Computed values

Formula & Space group & System & Theory & Remark & Result & lab value \\
\hline
Ni3PdPt4Pb4 & I4mm & - & DFT (PBEsol) & - & volume per atom 17.3 Å^3/atom & - \\
Ru2CoNiAl4 & No. 99 & - & HSE06 hybrid DFT & - & density of states within about 0.2 eV of the Fermi energy 0.267 states/eV per atom; G_H 125.2 GPa; Young's modulus E in the Hill approximation 310.2 GPa; elastic constant C11 353.9 GPa; elastic constant C12 108.6 GPa; elastic constant C13 121.8 GPa & - \\
Zn2MgSi2O7 & No. 113 & - & rigid-ion Morse (force field) & - & volume per atom 13.3 Å^3/atom & - \\
MgZn3STe3 & No. 38 & - & HSE06 hybrid DFT & - & volume per atom 27.7 Å^3/atom & - \\
PtCo3Ni & R3m & -1.5% uniaxial strain along [010] & PET-OMat-S (machine-learned potential) & - & E_strain 2.599 meV/atom; axial stress under uniaxial loading (tensile positive) -4.764 GPa & - \\
NaSr2Ca2B3N6 & No. 69 & - & DFT (PBEsol) & - & electron band mass 0.38 mₑ & - \\
Ca3Ag2Al & No. 123 & - & HSE06 hybrid DFT & without LO-TO splitting & highest phonon wavenumber at q = 0 (without LO–TO splitting) 212 cm^-1 & - \\
BeMg2SeTe2 & No. 44 & ε_biax = +2.4% in the (010) plane, all other strains zero & HSE06 hybrid DFT & - & mean nearest-neighbour distance 2.507 Å; shortest Te–neighbor distance in the first coordination shell 2.458 Å; distance from Te to its farthest first-shell neighbor 2.458 Å & - \\
Ru2As2TeSe & No. 2 & pressurized to 6 GPa & DFT (PBEsol) & - & volume per atom 17.9 Å^3/atom & - \\
VRuNiPt & No. 47 & - & AM05 & doubtful: it includes the strain energy of another functional's geometry & ΔH_f -0.31 eV per atom & - \\
In3Ga4P4As3 & No. 160 & under biaxial strain of -1.5% in the (0001) plane & r2SCAN meta-GGA & - & E_strain 5.459 meV/atom; mean in-plane stress σ_∥ (positive = tensile) -2.456 GPa & - \\
Mg2Zn3S2Te3 & No. 160 & uniaxial [1-100] strain of -3% & HSE06 hybrid DFT & - & lattice constant a 4.133 Å; c 52.32 Å; density 4.361 g/cm^3; mean nearest-neighbour distance 2.488 Å; shortest S–neighbor distance in the first coordination shell 2.343 Å; distance from S to its farthest first-shell neighbor 2.513 Å & - \\
V2CuZn & No. 40 & - & r2SCAN meta-GGA & - & ΔH_f 0.14 eV per atom & - \\
HfMnSe4 & No. 12 & - & rVV10 & without LO-TO splitting & highest phonon wavenumber at q = 0 (without LO–TO splitting) 239 cm^-1 & - \\
ScGeTaO6 & No. 102 & - & DFT (PBEsol) & - & hole effective mass m_h* harmonically averaged over directions 1.905 mₑ; G_H 106.8 GPa; Young's modulus E in the Hill approximation 274.9 GPa; elastic constant C11 280.3 GPa; elastic constant C12 181.3 GPa & - \\
In5PSb4 & No. 82 & pressurized to 3 GPa & r2SCAN meta-GGA & - & volume per atom 31.3 Å^3/atom & - \\
Hf4CrFe3 & No. 123 & - & PET-OMat-S (machine-learned potential) & - & elastic constant C44 63.44 GPa; polycrystalline Poisson's ratio ν (Hill average) 0.284; longitudinal sound speed in the polycrystalline material 4.536 km s⁻¹; polycrystalline transverse sound velocity 2.491 km s⁻¹; Debye temperature Θ_D from the average sound velocity 329.7 K & - \\
NbNi5 & F-43m & - & DFT (PBEsol) & - & volume per atom 11.5 Å^3/atom & - \\
Zr8Au2GaPd & P422 & - & rMS-RPBEl & doubtful: it includes the strain energy of another functional's geometry & ΔH_f -0.48 eV per atom & - \\
Cd3HfRh8 & P3m1 & - & MACE-MPA-0 (machine-learned potential) & - & K_0 153 GPa & - \\
HfFeNi6 & No. 123 & uniaxial [001] strain of -1% & r2SCAN meta-GGA & - & density of states within about 0.2 eV of the Fermi energy 0.528 states/eV per atom; near-E_F spin polarization -63.64 %; maximum site-projected spin moment 3.264 μB & - \\
Co3IrGe4 & C2/m & - & WC & - & calculated energy gap 0.00 eV & - \\
tetragonal Ni3P & - & uniaxial [001] strain of +2.4% & r2SCAN meta-GGA & - & lattice constant a 8.790 Å; c 4.428 Å; density 8.038 g/cm^3; mean nearest-neighbour distance 2.213 Å; shortest Ni–neighbor distance in the first coordination shell 2.187 Å; distance from Ni to its farthest first-shell neighbor 3.009 Å & unstrained Ni3P (I-4): a = 8.955, c = 4.387 Å (powder X-ray diffraction), density = 7.66 g/cm³ (X-ray) \\
H2Ca2O3 & No. 164 & uniaxial [11-20] strain of -1.6% & DFT-LDA & doubtful & hole effective mass m_h* harmonically averaged over directions 1.367 mₑ & - \\